Computed values

InN2Sc [Pmm2] by PBE (remark: doubtful) -> hole mass (harmonic mean over directions) 0.491 m_e
RbAu4In6 [P-6m2] by PBEsol -> volume 23.1 Å³ per atom; vs measured: volume = 23.05 Å³/atom (293 K, diffraction)
SSeSn [P3m1], ordered P3m1 structure with 40% unlike-atom pairs by r²SCAN+D3(BJ) -> formation energy -0.50 eV per atom
MoO6V3 [R3] by SCAN -> density of states within about 0.2 eV of the Fermi level 0.615 states/eV per atom, spin polarisation near the Fermi level 39.74 %, largest spin moment on one atom 1.787 μB
CdMg2Se6Zn3 [P3m1], biaxial ε∥ = -0.5%, (11-20) plane by PBE0@PBE -> calculated smallest direct gap 2.801 eV
CuAu-ordered GaInP2 [P-4m2] by HSE06@PBE -> calculated smallest direct gap 1.457 eV; vs measured: Ga0.5In0.5P (alloy, F-43m): band gap = 1.9 eV (298 K, direct, disordered, lattice-matched to GaAs, spectroscopic ellipsometry)
C5GeSi6 [P31m], +3% uniaxial deformation along [11-20], cell otherwise fixed by PBE -> calculated band gap 1.18 eV
Ga2N6ScY3 [C2/m] by PBEsol -> hole mass (harmonic mean over directions) 0.452 m_e, shear modulus (Hill average) 68.66 GPa, Young's modulus (Hill average) 183.0 GPa, Poisson's ratio (Hill average) 0.333, longitudinal speed of sound in a polycrystal 6.718 km/s
Au2PSbSi [Amm2] by PBE (remark: doubtful: it includes the strain energy of another functional's geometry) -> formation energy 0.25 eV per atom
α-NiS, biaxial ε∥ = +1.2%, (0001) plane by r²SCAN -> density of states within about 0.2 eV of the Fermi level 0.648 states/eV per atom, mean Fermi velocity 3.451 10⁵ m/s, energy relative to the unstrained cell 2.811 meV/atom, mean in-plane stress, positive in tension 2.815 GPa
AsMnNa [P4/nmm], biaxial ε∥ = +1.2%, (110) plane by MACE-MPA-0+D3(BJ) (machine-learned potential) -> volume 18.2 Å³ per atom; vs measured: unstrained AsMnNa (P4/nmm): volume = 20.87 Å³/atom (diffraction)
SnGe2SiO8 [Cmm2] by LDA (remark: without LO-TO splitting) -> highest zone-center phonon 856 cm⁻¹
WGeSi [Ibam], -2.4% uniaxial strain along [010] by r²SCAN -> density of states within about 0.4 eV of the Fermi level 0.161 states/eV per atom, energy relative to the unstrained cell 11.88 meV/atom, uniaxial stress, positive in tension -11.18 GPa
CInY3 [Pm-3m], biaxial ε∥ = +2.4%, (110) plane by r²SCAN -> density 5.288 g/cm³, mean distance to the nearest neighbour 2.679 Å, shortest distance from In to its first shell of neighbours 3.444 Å, longest distance from In to its first shell of neighbours 3.562 Å, strain normal to the (110) plane -0.964 %
Ni3PdPt4Si8 [Pm] by PBE -> density of states within about 0.4 eV of the Fermi level 0.255 states/eV per atom
CsPbI3 [Pm-3m] by PBE -> shear modulus (Hill average) 7.10 GPa, Young's modulus (Hill average) 18.44 GPa, elastic constant C11 35.03 GPa, elastic constant C12 5.37 GPa, elastic constant C44 4.12 GPa
Ni2Ge [Pnma] by PBEsol -> density of states within about 0.4 eV of the Fermi level 0.489 states/eV per atom
In2Au2O3S3 [C2], -2% biaxial strain in the (100) plane by SevenNet-0 (machine-learned potential) -> energy relative to the unstrained cell 1.694 meV/atom, mean in-plane stress, positive in tension -0.724 GPa
Hf2N3Ru [P-3m1] by LDA -> density of states within about 0.4 eV of the Fermi level 0.227 states/eV per atom
MoRuSi [F-43m] by PET-OMat-S (machine-learned potential) -> longitudinal speed of sound in a polycrystal 6.478 km/s, transverse speed of sound in a polycrystal 3.200 km/s, elastic Debye temperature 421.7 K
InAlN2 [P3m1], +1% biaxial strain in the (0001) plane by PBEsol -> electron effective mass 0.14 electron masses
Al3Co [Pm-3m] by WC -> calculated band gap 0.00 eV
AsIn5N4 [R3m] by PET-MAD-S 1.6 (machine-learned potential) -> elastic constant C44 34.77 GPa
ZrTiSi4 [Amm2], -3.6% biaxial strain in the (100) plane by LDA -> longest distance from Si to its first shell of neighbours 3.029 Å, strain normal to the (100) plane 2.181 %
Al2NP [P-3m1] by LDA (VWN) -> density of states within about 0.2 eV of the Fermi level 0.297 states/eV per atom, mean Fermi velocity 9.962 10⁵ m/s
N4Nb3Ta [Pmm2] by MACE-MPA-0+D3(BJ) (machine-learned potential) -> bulk modulus 390 GPa
Ni6SmSn6 [P6/mmm] by PBE -> formation energy -0.28 eV per atom
Al4La3O12Y [Im-3m], pressure: 6 GPa by PET-OMat-S (machine-learned potential) (remark: without LO-TO splitting) -> highest zone-center phonon 769 cm⁻¹
O6Sc3Y [R3], biaxial ε∥ = +1.5%, (11-20) plane by PET-OMat-S (machine-learned potential) -> volume 12.8 Å³ per atom
Cd2GeMnO5 [P4/nmm] by PBE+U -> largest spin moment on one atom 4.600 μB
CoGeNi3Si3 [Pm], biaxial ε∥ = +3%, (010) plane by PBEsol -> volume 12.1 Å³ per atom
La2MnSnO6 [C2/m], +2% uniaxial strain along [100] by vdW-DF-cx+U -> magnetic moment 0.50 μB per atom